Simulation summary

At the HISS+SOC level, HfTiN2O (I4mm) shows a volume of 15.5 Å³/atom. According to HSE06+D3(BJ), Gd2In2Se5S (Cm) has a volume of 27.3 Å³/atom. According to MS1, ordered Si$_{0.5}$Ge$_{0.5}$ (R3m, no. 160) has a volume of 21.3 Å³/atom. At the r²SCAN level, Ga2Al3As4N (R3m) shows a volume of 20.1 Å³/atom. At the PET-MAD-S 1.6 (machine-learned potential) level, ordered Mg$_{0.5}$Cd$_{0.5}$GeP$_2$ (I-4, no. 82) shows a volume of 22.3 Å³/atom. At the MS-PBEl level, AlAsO$_4$ (aluminum arsenate) (I-4, no. 82) shows a volume of 17.0 Å³/atom. When AlAsO4 (P3121) is measured, the volume is 13.61 Å³/atom (173 K, diffraction). According to r²SCAN, Nb$_4$CuIn (I422, no. 97) has a volume of 17.8 Å³/atom. At the LDA level, ordered Si$_{0.5}$Ge$_{0.5}$S (Cm, no. 8) shows a volume of 21.7 Å³/atom. According to r²SCAN, Mo$_2$PtAu (Cmmm, no. 65) has a volume of 15.6 Å³/atom. At the r2SCAN+rVV10 level, ZnGeO$_3$ (zinc metagermanate) (R32, no. 155) shows a volume of 9.7 Å³/atom. According to r²SCAN, Nb6WZn (I4/mmm) has a volume of 17.3 Å³/atom. At the r2SCAN+D4 level, SbP3 (R3) shows a volume of 22.6 Å³/atom. At the PBEsol level, Pt2Si (Fm-3m) shows a volume of 15.2 Å³/atom. As measured, Pt2Si (I4/mmm) has a volume of 15.49 Å³/atom (diffraction). At the revTPSS level, Ta$_2$V$_3$Mo (R-3m, no. 166) shows a volume of 15.3 Å³/atom. At the MS1 level, Y2InGa (Amm2) shows a volume of 26.1 Å³/atom. According to SevenNet-0 (machine-learned potential), In$_3$N$_2$P (P3m1, no. 156) (+3% uniaxial strain along [11-20]) has a volume of 19.3 Å³/atom.